First-principles data

Q: What does GGA-PBE give for LiGaSSe (space group I212121)?
A: The transverse speed of sound in a polycrystal is 2.379 km/s and the elastic Debye temperature is 280.2 K.

Q: What does HSEsol give for Y2ScGaN4 (space group Cm) (in the unit cell of Y2ScInN4) (remark: doubtful: a control may not isolate what it is meant to, or may not be quite as described)?
A: The computed band gap is 1.90 eV.

Task: estimate the GGA-PBE result for MnCoPtNi (space group Pmmm) (+3% biaxial strain in the (001) plane).
Answer: computed band gap 0.00 eV

Q: What does GGA-PBEsol give for MnCr2O4 (space group Fd-3m)?
A: The density is 5.110 g/cm³, the mean distance to the nearest neighbour is 1.983 Å, the lattice constant a is 8.337 Å and the mean distance from the Mn site to its 4 nearest neighbours is 1.995 Å.
Experimentally, it has a density of 4.97 g/cm³ (spinel) and a = 8.45 Å (H1_1 (spinel type), diffraction).

Q: What does r²SCAN give for BaCdPF (space group P4/nmm)?
A: The formation energy is -2.05 eV per atom.

Q: What does GGA-PBEsol give for TiW3Al2C2 (space group P3m1)?
A: The lattice constant a is 2.989 Å, the lattice constant c is 13.55 Å, the density is 10.72 g/cm³ and the mean distance to the nearest neighbour is 2.268 Å.

Task: estimate the GGA-PBEsol result for ScGaAl2N4 (space group Pm).
Answer: static dielectric constant 10.6

Task: estimate the GGA-PBEsol result for spinel FeIn2S4 (spin polarization neglected).
Answer: computed band gap 0.00 eV
Experimentally, FeIn2S4 (alloy, Fd-3m) has a band gap of 1.38 eV (300 K, optical transmission).